Simulation summary

| formula | symmetry | system | functional | remark | result | observed |
|---|---|---|---|---|---|---|
| Ta4Fe2NiPtSn4 | I-4 | - | PBEsol | - | formation energy -0.3 eV per atom | - |
| A15 V3Ir | - | - | r2SCAN | - | lattice constant a 4.762 Å; density 10.61 g/cm³; mean distance to the nearest neighbour 2.451 Å; shortest distance from Ir to its first shell of neighbours 2.662 Å; longest distance from Ir to its first shell of neighbours 2.662 Å | a = 4.786 Å (diffraction) |
| Au3NbTe4 | P-42m | - | HSEsol | - | theoretical band gap 0.0 eV | - |
| Ga3AsSeS2 | Cm | - | rev-vdW-DF2 | - | formation energy -0.2 eV per atom | - |
| Fe4P5O13 | P-1 | - | r2SCAN | not the ground state | density 3.436 g/cm³; mean distance to the nearest neighbour 1.689 Å; lattice constant a 8.839 Å; lattice constant b 9.002 Å; lattice constant c 9.017 Å; mean distance from the P site to its 3 nearest neighbours 1.639 Å | - |
| ScNi6Bi | P4/mmm | - | r2SCAN | - | density 9.694 g/cm³; mean distance to the nearest neighbour 2.585 Å; lattice constant a 5.256 Å; lattice constant c 3.758 Å; mean distance from the Ni site to its 12 nearest neighbours 2.638 Å | - |
| Cs2KTiF6 | Fm-3m | - | rSCAN | - | spin polarisation near the Fermi level 100 %; largest spin moment on one atom 0.907 μB | - |
| Hf3Ge2 | P4/mbm | [001]–[110] shear strain: +6.75% | r2SCAN | - | mean distance to the nearest neighbour 2.690 Å; shortest distance from Ge to its first shell of neighbours 2.637 Å; longest distance from Ge to its first shell of neighbours 2.937 Å | - |
| C5H5Cl3Ti | P21/m | 1.5 GPa | HSE06+D3 | - | volume 13 Å³ per atom | C5H5Cl3Ti (P21/m) at ambient pressure: volume = 14.71 Å³/atom (296 K, diffraction) |
| InGa2 | I4/mmm | - | HSE06 | doubtful: it relaxed to a cell whose proportions differ from the given one's by over 8% | density of states within about 0.2 eV of the Fermi level 0.384 states/eV per atom; mean Fermi velocity 14.13 10⁵ m/s; elastic constant C11 35.88 GPa; elastic constant C12 57.27 GPa; elastic constant C13 49.13 GPa; elastic constant C33 52.60 GPa | - |
| RuFeCoGa | P-42m | - | HSE03 | - | density of states within about 0.4 eV of the Fermi level 0.364 states/eV per atom; spin polarisation near the Fermi level -19.73 %; largest spin moment on one atom 3.318 μB | - |
| TaIrCu4 | F-43m | - | PBEsol | - | bulk modulus 238 GPa | - |
| ordered VRhGa0.5Al0.5 | P-6m2 | - | HSE06 | - | density of states within about 0.2 eV of the Fermi level 0.312 states/eV per atom | - |
| SnPt2S2Se4 | P3m1 | uniaxial strain ε = +0.75% along [0001] | rev-vdW-DF2 | - | volume 22 Å³ per atom | - |
| MgAl2O4 spinel | Fd-3m | uniaxial strain ε = +1.5% along [111] | r2SCAN-L | doubtful: the k-mesh, or the interpolation on it, may be too coarse | onset of strong absorption (10 per μm) 6.258 eV | - |
| Ti2PtSiGe | I4/m | - | r2SCAN | - | volume 15 Å³ per atom | - |
| gamma-TiAl | P4/mmm | +0.75% uniaxial strain along [110] | LDA | - | volume 15 Å³ per atom | - |
| Ti5Mo4Ir | P4/mmm | - | HISS | - | theoretical band gap 0.0 eV | - |
| C3H5ClN2S | P21/c | - | rVV10 | - | lowest optical phonon at the zone centre (negative if imaginary) 26.14 cm⁻¹ | - |
| Au5In4Bi | P3m1 | - | r2SCAN | - | density of states within about 0.2 eV of the Fermi level 0.358 states/eV per atom | - |
| cubic Ag3PO4 | - | - | HSE06 | - | lattice constant a 6.059 Å; density 6.250 g/cm³; mean distance to the nearest neighbour 1.865 Å; shortest distance from O to its first shell of neighbours 1.546 Å; longest distance from O to its first shell of neighbours 1.546 Å | a = 6.01 Å (H2_1, diffraction), density = 6.37 g/cm³ |
| PbZrO3 | Amm2 | uniaxial strain ε = -0.75% along [001] | HSE06 | - | electron effective mass 0.34 electron masses | - |
| Al4TaC5 | I4/m | - | r2SCAN+SOC | - | formation energy 0.1 eV per atom | - |
| Ga5Sb2AsS3 | Pmm2 | - | r2SCAN+SOC | - | electron effective mass 0.22 electron masses | - |